Computed values

At the PBEsol level, PtAuAl₂ intermetallic in No. 225 shows a single-crystal elastic constant C44 of 60.31 GPa and a ν_VRH of 0.436.

According to PBEsol, yttrium lutetium vanadium oxide (YLuV₂O₈) in No. 119 has a low-frequency dielectric constant of 11.9.

At the r²SCAN level, calcium copper phosphide (CaCu₄P₂) in No. 166 (biaxial ε_∥ = -0.5%, (0001) plane) shows an out-of-plane strain normal to (0001) of 0.359 %.

At the r²SCAN level, ordered In₀.₆Ga₀.₂Al₀.₂P in No. 8 shows a formation energy of -0.47 eV atom⁻¹.

At the HSE06 level, Ti₂CuAl intermetallic in No. 123 (remark: without LO-TO splitting) shows a highest Γ-point phonon frequency of 345 1/cm.

According to PBEsol, cesium lanthanum telluride (CsLaTe₂) in No. 194 has a B_0 of 27 GPa.

According to HSE06, barium magnesium platinum germanide (BaMgPtGe₂) in No. 119 has a single-crystal elastic constant C33 of 111.0 GPa, a single-crystal elastic constant C44 of 52.70 GPa, a ν_VRH of 0.242, a longitudinal acoustic velocity (polycrystalline average) of 4.092 km s⁻¹, a S-wave velocity of the polycrystalline material of 2.386 km s⁻¹ and a Debye temperature from elastic constants of 281.2 K.

According to r2SCAN+D4, ordered Sr₀.₂Ca₀.₈O in No. 12 (remark: doubtful) has an average electron effective mass of 0.56 m₀.

According to r2SCAN+D3(BJ)+SOC, cesium sodium rhodium chloride (Cs₂NaRhCl₆) in No. 164 (remark: doubtful) has an average electron effective mass of 1.73 m₀.

According to r2SCAN+rVV10, nickel iron sulfide (NiFeS₂) in No. 115 has a net magnetic moment μ of 0.22 Bohr magnetons per atom.

According to r²SCAN, Hf₆Ag₅Au intermetallic in No. 35 has a formation energy of -0.19 eV atom⁻¹.

At the HISS+SOC level, ordered In₀.₂₅Al₀.₇₅Sb₀.₂₅As₀.₇₅ in No. 156 (same cell size and shape as GaAl₃SbAs₃) shows a theoretical minimum vertical band gap of 1.372 eV.

According to PBEsol, ordered Al₀.₂₅In₀.₇₅P₀.₇₅Sb₀.₂₅ in No. 6 (uniaxial strain ∥ [100]: -1.2%) has a lowest q = 0 optical phonon frequency ν_opt (minus sign if imaginary) of 42.58 1/cm.

According to PBEsol, ThCdNAs in No. 166 (uniaxial strain ∥ [11-20]: -1.5%) has a lowest q = 0 optical phonon frequency ν_opt (minus sign if imaginary) of 62.15 1/cm.

According to HSE06, MgLa₂Y intermetallic in No. 119 has an average volume per atom of 33.1 Å³/atom.

When unstrained NiTi (P21/m) is measured, the volume is 13.69 Å³/atom (diffraction). According to PET-OMAD-S (machine-learned potential), monoclinic NiTi (uniaxial strain ∥ [100]: +2%) has an average volume per atom of 13.4 Å³/atom.

At the r²SCAN level, RbCd2BO3Br2 in R32 shows a lowest q = 0 optical phonon frequency ν_opt (minus sign if imaginary) of 21.60 1/cm, an ε_∞ (isotropic average) of 2.535 and an orientationally averaged refractive index in the long-wavelength limit of 1.592.

At the MACE-MPA-0 (machine-learned potential) level, NiAgBi₄ intermetallic in No. 123 shows a formation energy of 0.05 eV atom⁻¹.

According to HSEsol, Ti₄Zn intermetallic in No. 139 (biaxial ε_∥ = -1.2%, (100) plane) has a theoretical electronic band gap of 0.00 eV.

In experiments on Cs (Im-3m), the density is 1.9 g/cm³ (at STP). At the PBEsol level, cesium (Cs) in No. 166 shows a mass per unit volume of 2.022 g cm⁻³, a mean nearest-neighbour distance of 5.331 Å, a lattice parameter a of 5.397 Å, a lattice constant c of 12.98 Å and a mean distance d_avg of the 12 nearest atoms from the Cs site of 5.364 Å.

At the r²SCAN level, BaSi₆N₈O in No. 44 (biaxial ε_∥ = -3.6%, (001) plane) shows an average volume per atom of 11.3 Å³/atom.

At the HISS level, FePd₂Cu intermetallic in No. 123 (uniaxial strain ∥ [001]: +1.5%) (remark: doubtful: it relaxed to a cell whose proportions differ from the given one's by over 8%) shows a net magnetic moment μ of 0.95 Bohr magnetons per atom.

According to rev-vdW-DF2, ordered PbSnSe₀.₅Te₁.₅ in No. 160 ((0001) plane strained biaxially by +1%, remaining dimensions unchanged) has a strain-induced change in total energy of 1.924 meV/atom and a mean in-plane stress (negative in compression) of 0.963 GPa.

At the revTPSS level, LiMgIrSn intermetallic in No. 216 shows an average volume per atom of 16.0 Å³/atom.